First-principles data

* MgZnO2 in R3m, at 2 GPa: DFT (LDA) V/N 11.5 Å^3/atom
* Li-La-Ag compound LiLaAg2 in P4/mmm, -1.6% uniaxial strain along [110]: DFT-PBEsol V/N 22.3 Å^3/atom
* ordered W0.5Mo0.5N in P63/mmc: DFT (LDA) V/N 9.8 Å^3/atom
* Ti2Ni2GeSi3 in Pm: DFT (LDA) V/N 13.2 Å^3/atom
* ordered KCl0.5Br0.5 in P4mm: PET-MAD-S 1.6 (machine-learned potential) V/N 29.2 Å^3/atom
* MgZn2O3 (magnesium zinc oxide) in Imm2, -1% uniaxial strain along [010]: rigid-ion Morse (force field) V/N 11.8 Å^3/atom
* HgZnSe2 in R3m: AM05 V/N 25.7 Å^3/atom
* BaHf2O5 (barium hafnium oxide) in C2/m, +2.25% uniaxial strain along [010]: DFT-PBEsol V/N 14.8 Å^3/atom
* Pb2InNbO6 (lead indium niobium oxide) in Amm2: DFT-PBE V/N 15.1 Å^3/atom
* Ba2LaSbO6 in R-3, +2% biaxial strain in the (0001) plane: DFT-r2SCAN V/N 16.5 Å^3/atom
* SnZnTe2 (tin zinc telluride) in R-3m, at 3 GPa: MACE-MPA-0 (machine-learned potential) V/N 26.4 Å^3/atom
* InGa2As3 (indium gallium arsenide) in Cm: DFT-r2SCAN V/N 24.6 Å^3/atom
* fluorite-type CoSi2 in Fm-3m, -1.5% biaxial strain in the (111) plane: DFT-PBE V/N 12.7 Å^3/atom; vs expt.: unstrained CoSi2 (Fm-3m): volume 12.87 Å³/atom (diffraction)
* ordered SnS1.25Se0.75 in R3m, -1.5% uniaxial strain along [1-100]: DFT-PBEsol V/N 24.2 Å^3/atom
* PdFe in R-3m: DFT-PBEsol V/N 13.3 Å^3/atom
* MgPtO2 (magnesium platinum oxide) in R-3m: DFT-PBEsol V/N 11.3 Å^3/atom
* ordered Sn0.5Ge0.5O2 in Pnc2: DFT-r2SCAN V/N 10.5 Å^3/atom
* Fe3CoTe4 (iron cobalt telluride) in P-4m2, -3% biaxial strain in the (001) plane: rev-vdW-DF2 V/N 20.7 Å^3/atom
* Sn7PbO8 (tin lead oxide) in Cm: rev-vdW-DF2 V/N 18.1 Å^3/atom
* GaAl2F9 (gallium aluminum fluoride) in P4/mmm, -0.5% uniaxial strain along [110]: DFT-PBEsol V/N 12.7 Å^3/atom
* PbCd5S2Se4 in Cm: MACE-MPA-0 (machine-learned potential) V/N 30.4 Å^3/atom
* 24R-ZnS in R3m: DFT-PBEsol V/N 19.1 Å^3/atom; vs expt.: ZnS (10-layer polytype, P63mc): volume 19.76 Å³/atom (diffraction)
* delta-MoN in P63mc, -1% uniaxial strain along [1-100]: PET-MAD-S 1.6 (machine-learned potential) V/N 10.0 Å^3/atom; vs expt.: unstrained MoN (P63mc): volume 10.01 Å³/atom (diffraction)
* SnGe7 in Amm2, -2% uniaxial strain along [100]: PET-OMAD-S (machine-learned potential) V/N 24.0 Å^3/atom
* ordered CdS0.8Se0.2 in Cm, +2% biaxial strain in the (010) plane: DFT-PBEsol V/N 26.0 Å^3/atom
* Li2ClF in P4/mmm, +3% uniaxial strain along [100]: PBE+D3(BJ) V/N 12.8 Å^3/atom
* Fe-Co-Pd-Ni compound Fe2CoPd2Ni3 in C2/m, +0.8% biaxial strain in the (010) plane: EAM (force field) V/N 12.4 Å^3/atom
* Sc2O3 (scandium oxide) in R-3c: DFT-PBE V/N 11.9 Å^3/atom; vs expt.: Sc2O3 (Ia-3): volume 11.80 Å³/atom (diffraction)
* fluorite-type ZrH2: DFT-PBE V/N 9.2 Å^3/atom; vs expt.: ZrH2 (I4/mmm): volume 9.13 Å³/atom (diffraction)
* ZrTaC2 (zirconium tantalum carbide) in Pmm2: MACE-MPA-0 (machine-learned potential) V/N 12.5 Å^3/atom
* Cd2Zn2S3Se in Cm: Stillinger-Weber (force field) V/N 23.0 Å^3/atom
* ordered W0.5Mo0.5O3 in P4/mmm: DFT-PBEsol V/N 13.7 Å^3/atom